Computed values

PbSn4Se5 [I4/mmm]
functional: PBEsol
unit cell dimension a: 4.226 Å
c: 29.90 Å
density: 6.697 g/cm3
avg. NN distance rNN: 2.964 Å

ordered Ta₀.₅Nb₀.₅P [No. 25], -2% biaxial strain in the (001) plane
functional: PBEsol
unit cell dimension a: 3.250 Å
cell length b: 3.250 Å
c: 11.52 Å
density: 9.168 g/cm3
avg. NN distance rNN: 2.496 Å
shortest P–neighbor distance in the first coordination shell: 2.493 Å

Au [Fm-3m]
functional: PBEsol
unit cell dimension a: 4.083 Å
density: 19.22 g/cm3
avg. NN distance rNN: 2.887 Å
experiment: a = 4.079 Å (298 K), density 19.3 g/cm³ (pure)

Ni8Pb2Sb [P4/mmm]
functional: PBE
unit cell dimension a: 3.815 Å
c: 10.84 Å

CsRbLi4Cl6 [C2/m], -1% biaxial strain in the (001) plane
functional: PBE
unit cell dimension a: 6.833 Å
cell length b: 12.45 Å
c: 6.911 Å
density: 2.630 g/cm3
avg. NN distance rNN: 2.569 Å
shortest Rb–neighbor distance in the first coordination shell: 3.416 Å

lead hafnium tantalum oxide (Pb₂HfTaO₆) [No. 123], +1% biaxial strain in the (001) plane
functional: PBEsol
unit cell dimension a: 4.120 Å
c: 8.099 Å
density: 10.51 g/cm3
avg. NN distance rNN: 2.196 Å
shortest O–neighbor distance in the first coordination shell: 1.977 Å
maximum distance from O to its first-shell neighbors: 2.073 Å

potassium tin chloride (K₂SnCl₆) [No. 225]
functional: LDA
unit cell dimension a: 9.623 Å
density: 3.053 g/cm3
avg. NN distance rNN: 2.634 Å
experiment: a = 9.99 Å (K2PtCl6 type (J1_1)), density 2.71 g/cm³ (cubic)

HfWSi₂O₈ [No. 12]
functional: PBE+D3(BJ)
remark: doubtful
unit cell dimension a: 14.83 Å

titanium tantalum niobium nitride (TiTaNb₅N₇) [No. 107], at 2 GPa
functional: PBE
unit cell dimension a: 3.085 Å
c: 31.09 Å
density: 8.879 g/cm3
avg. NN distance rNN: 2.163 Å
shortest Ti–neighbor distance in the first coordination shell: 2.061 Å
maximum distance from Ti to its first-shell neighbors: 2.182 Å

GeTiO₃ [No. 221]
functional: PBEsol
unit cell dimension a: 3.840 Å
density: 4.942 g/cm3
avg. NN distance rNN: 2.079 Å

TiTa4NbC6 [Cm]
functional: PBE
unit cell dimension a: 10.45 Å
cell length b: 3.151 Å
c: 8.907 Å
density: 11.72 g/cm3
avg. NN distance rNN: 2.207 Å
interaxial angle β in the conventional cell: 115.2 degrees

Mn-Fe-Pt compound MnFePt₆ [No. 123], +1% uniaxial strain along [110]
functional: r2SCAN
unit cell dimension a: 3.914 Å
c: 7.788 Å
density: 17.84 g/cm3
avg. NN distance rNN: 2.742 Å
shortest Pt–neighbor distance in the first coordination shell: 2.739 Å
maximum distance from Pt to its first-shell neighbors: 2.782 Å

TlSe-type InTe, at 6 GPa
functional: PBE
unit cell dimension a: 7.969 Å
c: 6.986 Å
density: 7.258 g/cm3
avg. NN distance rNN: 2.965 Å
shortest Te–neighbor distance in the first coordination shell: 2.831 Å
maximum distance from Te to its first-shell neighbors: 2.831 Å
experiment: InTe (TlSe type (B37), I4/mcm) at ambient pressure: a = 8.42, c = 7.12 Å; InTe (tetragonal, I4/mcm) at ambient pressure: density 6.29 g/cm³

calcium titanium cadmium antimonide (CaTiCd₄Sb₄) [No. 10], +2.4% uniaxial strain along [010]
functional: PBEsol
unit cell dimension a: 7.128 Å
cell length b: 4.833 Å
c: 7.554 Å
density: 6.539 g/cm3
avg. NN distance rNN: 2.900 Å
shortest Ca–neighbor distance in the first coordination shell: 3.145 Å

zirconium selenide (ZrSe₂) [No. 164]
functional: PBE+D3(BJ)
unit cell dimension a: 3.737 Å
c: 6.032 Å
density: 5.672 g/cm3
avg. NN distance rNN: 2.686 Å
experiment: a = 3.798, c = 6.192 Å (hexagonal), density 5.47 g/cm³

Mg₃Zn₃SSe₅ [No. 8], +1.5% biaxial strain in the (001) plane
functional: r2SCAN
unit cell dimension a: 7.140 Å
cell length b: 12.37 Å
c: 7.017 Å
density: 3.962 g/cm3
avg. NN distance rNN: 2.468 Å
shortest Zn–neighbor distance in the first coordination shell: 2.412 Å

PrBiTe₂Cl₂ [No. 99], +0.5% uniaxial strain along [110]
functional: PBE+D3(BJ)
unit cell dimension a: 4.473 Å
c: 8.231 Å
density: 6.817 g/cm3
avg. NN distance rNN: 2.921 Å
shortest Bi–neighbor distance in the first coordination shell: 2.942 Å
maximum distance from Bi to its first-shell neighbors: 3.306 Å

CSi7 [Pmm2], at 2 GPa
functional: PBEsol
unit cell dimension a: 3.595 Å
cell length b: 7.307 Å
c: 5.119 Å
density: 2.576 g/cm3
avg. NN distance rNN: 2.118 Å
mean distance between the carbon site and the 4 closest atoms: 1.977 Å

Ba-Fe-Al compound BaFe₂Al₉ [No. 191], -1% biaxial strain in the (0001) plane
functional: PBE
unit cell dimension a: 7.924 Å
c: 3.971 Å
density: 3.782 g/cm3
avg. NN distance rNN: 2.528 Å
shortest Fe–neighbor distance in the first coordination shell: 2.288 Å
maximum distance from Fe to its first-shell neighbors: 2.555 Å
experiment: unstrained BaFe2Al9 (P6/mmm): density 3.64 g/cm³ (single crystal, measured density); unstrained BaFe2Al9 (P6/mmm): a = 8.019, c = 3.935 Å (300 K, neutron powder diffraction)

Pt₃PdGeSi₃ [No. 6], -2.4% uniaxial strain along [010]
functional: PBEsol
unit cell dimension a: 5.663 Å
cell length b: 3.506 Å
c: 6.074 Å
density: 11.68 g/cm3
avg. NN distance rNN: 2.446 Å
shortest Pt–neighbor distance in the first coordination shell: 2.424 Å

zirconium niobium molybdenum nitride (ZrNb₂MoN₄) [No. 8], +2% biaxial strain in the (100) plane
functional: r2SCAN
unit cell dimension a: 12.51 Å
cell length b: 3.055 Å
c: 5.197 Å
density: 7.839 g/cm3
avg. NN distance rNN: 2.223 Å
shortest Zr–neighbor distance in the first coordination shell: 2.271 Å

L11 NiCu
functional: LDA
unit cell dimension a: 2.441 Å
c: 12.05 Å
density: 9.794 g/cm3
avg. NN distance rNN: 2.441 Å

niobium nickel silicide (NbNiSi) [No. 216]
functional: PBE
unit cell dimension a: 5.669 Å
density: 6.552 g/cm3
avg. NN distance rNN: 2.455 Å

ordered Hf₀.₂₅Zr₀.₇₅N [No. 12], +2.4% uniaxial strain along [100]
functional: PBEsol
unit cell dimension a: 13.96 Å
cell length b: 3.281 Å
c: 10.55 Å
density: 8.928 g/cm3
avg. NN distance rNN: 2.253 Å
shortest Hf–neighbor distance in the first coordination shell: 2.229 Å

Mg₂Pb₃S₄Se [No. 44]
functional: PBEsol
unit cell dimension a: 3.958 Å
cell length b: 5.783 Å
c: 20.26 Å
density: 6.282 g/cm3
avg. NN distance rNN: 2.739 Å
shortest Pb–neighbor distance in the first coordination shell: 2.810 Å

Nb₂CN [No. 166], -2.25% biaxial strain in the (0001) plane
functional: PBEsol
unit cell dimension a: 3.051 Å
c: 62.55 Å
density: 8.373 g/cm3
avg. NN distance rNN: 2.179 Å
shortest C–neighbor distance in the first coordination shell: 2.173 Å
maximum distance from C to its first-shell neighbors: 2.206 Å

TlCu2TaS4 [Ama2], -1.2% biaxial strain in the (001) plane
functional: PBEsol
unit cell dimension a: 7.200 Å
cell length b: 17.75 Å
c: 5.489 Å
density: 6.064 g/cm3
avg. NN distance rNN: 2.402 Å
shortest Tl–neighbor distance in the first coordination shell: 3.151 Å
experiment: TlCu2TaS4 (Ama2): a = 7.387, b = 18.092, c = 5.523 Å (diffraction, on the paper's own axes)

Ti-Ta compound TiTa [No. 164]
functional: r2SCAN
unit cell dimension a: 2.905 Å
c: 9.774 Å
density: 10.64 g/cm3
avg. NN distance rNN: 2.880 Å

ordered Sn₀.₅Ge₀.₅O₂ [No. 31], +1.5% uniaxial strain along [100]
functional: PBEsol
unit cell dimension a: 3.112 Å
cell length b: 9.185 Å
c: 4.551 Å
density: 6.519 g/cm3
avg. NN distance rNN: 1.941 Å
shortest Ge–neighbor distance in the first coordination shell: 1.873 Å

rubidium nickel fluoride (Rb₂NiF₆) [No. 225]
functional: PBE
unit cell dimension a: 8.624 Å
density: 3.559 g/cm3
avg. NN distance rNN: 2.092 Å
experiment: a = 8.45 Å (cubic)

ordered Rb₀.₆Na₀.₄Br [No. 139], at 8 GPa
functional: PBE
unit cell dimension a: 4.296 Å
c: 30.07 Å
density: 4.200 g/cm3
avg. NN distance rNN: 2.918 Å
shortest Na–neighbor distance in the first coordination shell: 2.753 Å
maximum distance from Na to its first-shell neighbors: 3.046 Å

ordered Mg₀.₅Zn₀.₅O [No. 25]
functional: PBEsol
unit cell dimension a: 3.233 Å
cell length b: 9.659 Å
c: 4.562 Å
density: 4.255 g/cm3
avg. NN distance rNN: 1.971 Å
min. NN distance for Zn: 1.970 Å